First-principles data

BEEF-vdW predicts that the (112̄0) surface plane of Ca₄Mg₃ [R3̄, no. 148] (14.9 Å thin film) has a density of states within about 0.2 eV of the Fermi level of 1.025 states/eV per atom. DFT (r2SCAN) predicts that La2Ir4GeSi3 [P-4m2] has a lattice constant a of 4.227 Å and a lattice constant c of 9.990 Å. r2SCAN+SOC predicts that BeZnSn₂As₄ [I4̄, no. 82] has a mean electron mass of 0.06 m_e. hybrid DFT (HSE06) predicts that the (101) surface plane of IrAuSn₄ [P4/mmm, no. 123] (3.8 Å thin film) (remark: doubtful: it includes the strain energy of another functional's geometry) has a surface energy of 0.65 J/m2. SOGGA gives the (110) surface of ZnGeN2 [I-42d] (6.4 Å film) an ionization energy of 5.67 eV. r2SCAN+SOC predicts that the (110) surface plane of VW [P4/nmm, no. 129] (8.7 Å thin film) has a density of states within about 0.2 eV of the Fermi level of 0.915 states/eV per atom. hybrid DFT (HSE06) gives the (100) surface plane of Au₂Sn [I4/mmm, no. 139] (13.0 Å thin film) (remark: doubtful: it includes the strain energy of another functional's geometry) a surface energy of 0.68 J/m2. SevenNet-0 (machine-learned potential) gives ZrNbTiGe₂ [Cmmm, no. 65] a bulk modulus of 144 GPa. r2SCAN+D3(BJ)-ATM predicts that the (100) surface plane of Zr₆PtPd [I4/mmm, no. 139] (7.0 Å thin film) has a work function of 3.85 eV. DFT (r2SCAN) predicts that the (100) surface of CoAlGe [P4/nmm] (7.8 Å film) has a mean distance to the nearest neighbour of 2.362 Å, a distance between the film's outermost nuclei of 6.240 Å and a shortest distance between two atoms of 2.307 Å. DFT (r2SCAN) predicts that a neutral vacancy on the H sublattice (V(H)) (site 2 of 2) in CaH₂O₂-II (40-atom cell, μ_i = μ_i(pure element)) has a defect formation energy of 2.74 eV. HSEsol gives a sheet of Hf2S2SeTe [Pm] (2 layers) (remark: doubtful) an electron affinity of 5.11 eV. DFT (PBEsol) predicts that the (001) surface plane of LaAlO₃ [C2/c, no. 15] (11.3 Å thin film) has a surface energy of 0.71 J/m2. HISS gives the (112̄0) surface plane of InAu₂Sb [R3̄m, no. 166] (4.2 Å thin film) (remark: doubtful) a density of states within about 0.2 eV of the Fermi level of 0.203 states/eV per atom. DFT (LDA) predicts that the (010) surface plane of ordered Mg₀.₇₅Zn₀.₂₅O [Cm, no. 8] (4.9 Å thin film) has an ionization energy of 5.62 eV. PET-OMAD-S (machine-learned potential) predicts that the (110) surface plane of ε-Ti₂N (13.9 Å thin film) has a surface energy of 2.32 J/m2. DFT (r2SCAN) gives ZrPtNiPd₃ [R3m, no. 160] a density of states within about 0.4 eV of the Fermi level of 0.750 states/eV per atom. hybrid DFT (HSE06) predicts that the (100) surface plane of Fe₂PdNi [I4/mmm, no. 139] (7.2 Å thin film) (remark: doubtful: the cells may be in different spin or electronic states, so their differences needn't come from the stated change) has a net moment of 1.89 μB/atom. DFT (PBEsol) gives the (112̄0) surface plane of ordered In₀.₅Ga₁.₅NAs [R3m, no. 160] (9.1 Å thin film) an ionization energy of 4.65 eV. HISS+SOC predicts that the (001) surface plane of La₂CrO₆ [C2/c, no. 15] (8.0 Å thin film) has a calculated smallest direct gap of 4.121 eV. Experiment gives bulk La2CrO6 (C2/c) a band gap of 2.39 eV (powder, diffuse reflectance absorption edge). hybrid DFT (HSE06) gives the (100) surface plane of Ni₃Cu [Imm2, no. 44] (7.4 Å thin film) (remark: doubtful) a work function of 4.26 eV. DFT (PBEsol) gives InAl2NP2 [Imm2] a shear modulus (Hill average) of 48.89 GPa, a Young's modulus (Hill average) of 126.1 GPa, a Poisson's ratio (Hill average) of 0.290, a longitudinal speed of sound in a polycrystal of 6.656 km/s, a transverse speed of sound in a polycrystal of 3.622 km/s and an elastic Debye temperature of 457.5 K. PBEsol+D3(BJ) gives the (110) surface plane of BaAuO₂ [C2/m, no. 12] (8.8 Å thin film) (remark: doubtful: it includes the strain energy of another functional's geometry) a surface energy of 1.50 J/m2. DFT (PBEsol) predicts that SrCuP [P6̄m2, no. 187] has a volume of 20.1 Å³/atom.